Compound	Symmetry	Case	Theory	Remark	Theoretical electronic band gap [eV]	experiment
matlockite-type BaFCl	-	-	HSE06@PBE	-	6.87	-
MoZrTeO₈	#156	2D sheet, 2 layers thick	HSE06@PBE	-	5.14	-
wurtzite CdTe	P63mc	(11-20) surface, 6.9 Å film	hybrid DFT (HSE06)	-	2.66	CdTe (P63mc): band gap 1.47 eV (film, UV-Vis absorption)
titanium iron nitride TiFe₃N	#221	-	DFT (PBEsol)	-	0.00	-
Zn4TeS2Se	Pm	-	r2SCAN0	-	2.66	-
SnSb₂Se₂Te₂	#160	2D sheet, thickness 1 layer	r2SCAN+rVV10	-	0.36	-
SiC₇	#38	-	PBE0@PBE	-	3.44	-
potassium palladium oxide K₂PdO₂	#71	(010) face, 5.3 Å thick	DFT (LDA)	doubtful: the gap is so narrow that the bands may be crossed or inverted	0.11	-